Formula  Space group  Case  Theory  Volume [Å³ per atom]  experiment
ordered Ge0.5Si0.5O2  #150  under uniaxial strain of +2% in the [0001] direction  rigid-ion Morse (force field)  18.3  -
21R-silicon carbide  -  -  GFN1-xTB (tight binding)  11.3  SiC (P3m1): volume = 10.33 Å³/atom (diffraction)